Computed values

β-UO3 | B3LYP | calculated direct band gap 3.54 eV; vs lab value: band gap = 2.17 eV (experimental value quoted from Idriss)
tetragonal TlInSe2 (I4/mcm) | HSE06+D3 | elastic stiffness coefficient c33 89.9 GPa | elastic stiffness coefficient c44 16.4 GPa | elastic stiffness coefficient c66 15.3 GPa; vs lab value: C33 = 83.54 GPa (single crystal, ultrasonic pulse-echo overlap), C44 = 11.88 GPa (single crystal, ultrasonic pulse-echo overlap), C66 = 11.24 GPa (single crystal, ultrasonic pulse-echo overlap)
corundum-type Co4Nb2O9 | PBE+D3 (remark: D3 may have made this false) | atomic volume 10.8 Å^3/atom; vs lab value: volume = 10.93 Å³/atom (297 K, diffraction)
CaO | vdW-DF3-opt2 | isotropic shear modulus 81.1 GPa | E_iso 197 GPa | Poisson coefficient ν in the isotropic approximation 0.214 | elastic stiffness coefficient c11 231 GPa | elastic stiffness coefficient c12 56.4 GPa | elastic stiffness coefficient c13 56.4 GPa; vs lab value: shear modulus = 76.1 GPa (lime, ultrasonic), Young's modulus = 181 GPa (polycrystal, 273 K), Poisson's ratio = 0.23, C11 = 224 GPa (cubic), C12 = 59 GPa (NaCl type, single crystal, 298 K, adiabatic)
defect stannite HgIn2Te4 | r2SCAN0 | unit cell dimension a 6.235 Å | lattice parameter c 12.778 Å; vs lab value: a = 6.186, c = 12.37 Å (defect stannite)
B2 TlBr | rev-vdW-DF2 | v_L 2.27 km s⁻¹ | transverse sound speed c_T 1.20 km s⁻¹ | Debye temperature 126 K; vs lab value: longitudinal speed of sound = 2.13 km/s (298 K), transverse speed of sound = 1.096 km/s (CsCl type, single crystal, 298 K, Hill average of single-crystal constants, ultrasonic pulse), Debye temperature = 114.5 K (CsCl type, single crystal, 300 K, from elastic constants, Hill average of single-crystal constants, ultrasonic pulse)
rock-salt SrO (Fm-3m), on the r2SCAN structure | RPA | energy of cohesion 5.03 eV atom⁻¹; vs lab value: cohesive energy = 5.2 eV per atom (atomization enthalpy at 298 K, from measured heats, thermochemical cycle)
C-type Sc2O3 | PET-OMat, Reuss's bound at 300 K, on a structure that the potential relaxed and DFT didn't | incompressibility 158 GPa; vs lab value: bulk modulus = 189 GPa (powder, equation of state)
orthorhombic LuFeO3 (Pnma), using the r2SCAN+U-optimized structure | hybrid DFT (HSE06) | calculated E_gap 3.70 eV; vs lab value: optical gap = 2.06 eV (orthorhombic perovskite, powder, UV-visible absorbance)
alpha-NaVO3 | hybrid DFT (HSE06) | atomic volume 14.3 Å^3/atom; vs lab value: NaVO3 (Cc): volume = 13.74 Å³/atom (diffraction)
Rb2AgVS4 (Fddd), on the r2SCAN+rVV10 structure | CAM-B3LYP | calculated direct band gap 5.28 eV
B1 CaSe | DFT-PBEsol | isotropic shear modulus 34.9 GPa | E_iso 85.5 GPa | Poisson coefficient ν in the isotropic approximation 0.227 | elastic stiffness coefficient c11 118 GPa | elastic stiffness coefficient c12 18.9 GPa | elastic stiffness coefficient c13 18.9 GPa
K3Cu3Th2S7 (Cmcm) | HSE06, corrected for spin-orbit coupling | formation energy from the elements -1.50 eV atom⁻¹
galena (PbS) | optB88-vdW | isotropic shear modulus 31.0 GPa | E_iso 78.4 GPa | Poisson coefficient ν in the isotropic approximation 0.266 | elastic stiffness coefficient c11 136 GPa | elastic stiffness coefficient c12 15.9 GPa | elastic stiffness coefficient c13 15.9 GPa; vs lab value: shear modulus = 31.9 GPa (galena, 298 K, Voigt-Reuss-Hill average), Young's modulus = 84 GPa (cubic, polycrystal, 293 K, isotropic average from single-crystal data), Poisson's ratio = 0.276 (isotropic average of measured elastic constants), C11 = 127 GPa (galena, single crystal, 298 K), C12 = 29.8 GPa (300 K)
BaTe4O9 (C2/c) | B3LYP | calculated E_gap 4.71 eV
wurtzite CdS (P63mc), on the r2SCAN+rVV10 structure | PBEsol-1/2 | calculated direct band gap 2.62 eV; vs lab value: band gap = 2.4 eV (bulk)